DFT results

With AM05, we obtain for GeMn2O4 [No. 227] (remark: not the ground state) a magnetic moment of 1.4 μB/atom.

With PBE, we obtain for GeGa2Se2Te2 [No. 119] (constrained to the GeSb2Se2Te2 lattice) a density of states within about 0.2 eV of the Fermi level of 0.537 states/eV per atom.

Calculations on ZnSiN2 [No. 156] (biaxial ε∥ = +0.75%, (0001) plane) with PBE yield a volume of 11 Å³/atom.

With PET-OMat-S (machine-learned potential), we obtain for Mo3GeSi5 [No. 8] a formation energy of -0.4 eV/atom.

With PBE, we obtain for NaYC2O6 [C2] (+1.6% uniaxial strain along [100]) a hole mass (harmonic mean over directions) of 3.760 m_e, an energy relative to the unstrained cell of 0.672 meV/atom and a uniaxial stress, positive in tension of 1.288 GPa.

Calculations on CoNiRu2 [No. 166] with PET-OMat-S (machine-learned potential) yield a formation energy of 0.2 eV/atom.

With PW91, we obtain for PdPtGe [Amm2] a density of states within about 0.2 eV of the Fermi level of 0.241 states/eV per atom.

Calculations on PdCo3 [No. 166] (biaxial ε∥ = -3%, (0001) plane) with LDA (VWN) yield a calculated band gap of 0.0 eV.

Calculations on Sn3WTe8 [No. 187] (constrained to the WMo3Te8 lattice) with optB86b-vdW yield a density of states within about 0.4 eV of the Fermi level of 0.603 states/eV per atom.

With PBE, we obtain for SrMnBi2 [I-4m2] (+0.75% uniaxial strain along [110]) a largest spin moment on one atom of 4.476 μB. Experiment gives SrMnBi2 (I4/mmm) an ordered moment of 3.75 μB (for Mn, at 10 K, by neutron diffraction, on a single crystal).

Calculations on ordered In0.125Al0.875P0.625As0.375 [No. 8] with PET-OMAD-S (machine-learned potential) yield an elastic Debye temperature of 404.2 K.

Calculations on CoSe [No. 63] (biaxial ε∥ = -1%, (001) plane) with PBE yield a longest distance from Se to its first shell of neighbours of 2.456 Å and a strain normal to the (001) plane of 0.605 %.

Calculations on YInAlGaO6 [R3] (-0.5% biaxial strain in the (0001) plane) with RPBE yield a calculated smallest direct gap of 3.166 eV.

With PBEsol, we obtain for Mo3W4Ta [No. 65] (-1% strain applied along the [010] axis) a density of states within about 0.2 eV of the Fermi level of 0.463 states/eV per atom, an energy relative to the unstrained cell of 1.745 meV/atom and a uniaxial stress, positive in tension of -3.500 GPa.

With AM05, we obtain for γ-MoC [P-6m2] a formation energy of -0.2 eV/atom. Measurements on it find a formation enthalpy of -8.4 kJ/mol (simple hexagonal, 298 K).

With PBE, we obtain for cubic perovskite ScLaO3 [Pm-3m] a volume of 14 Å³/atom. Experiment gives ScLaO3 (Pnma) a volume of 13.31 Å³/atom (diffraction).

Calculations on Li2MnO2 [P-3m1] (+1.5% uniaxial strain along [0001]) with HSE03 yield a calculated band gap of 3.6 eV.

Calculations on HgRbBr3 [No. 221] with LDA yield a bulk modulus of 34 GPa.

Calculations on MoReTe4 [P-6m2] (at 8 GPa) with rev-vdW-DF2 yield a calculated band gap of 0.0 eV.

With MACE-MPA-0 (machine-learned potential), we obtain for AgMo5 [No. 10] (uniaxially strained by +2% along [001], zero transverse strain) an energy relative to the unstrained cell of 5.962 meV/atom and a uniaxial stress, positive in tension of 5.759 GPa.

With MACE-MPA-0+D3(BJ) (machine-learned potential), we obtain for CaZn3O4 [Fmm2] (I-4 order) a volume of 13 Å³/atom.

With PET-OMat-S (machine-learned potential), we obtain for ordered Sn0.5Si2Ge1.5C [No. 8] (-2% strain applied along the [001] axis) an energy relative to the unstrained cell of 4.241 meV/atom and a uniaxial stress, positive in tension of -3.917 GPa.

Calculations on Au3Bi3In2Sn [P3m1] with r²SCAN+rVV10 (remark: doubtful: it includes the strain energy of another functional's geometry) yield a formation energy of -0.1 eV/atom.

With PBE, we obtain for RbK2Mn2F7 [I4/mmm] (+1.5% biaxial strain in the (001) plane, other dimensions held) (remark: not the ground state) a mean distance to the nearest neighbour of 2.296 Å, a shortest distance from K to its first shell of neighbours of 2.650 Å and a longest distance from K to its first shell of neighbours of 3.077 Å.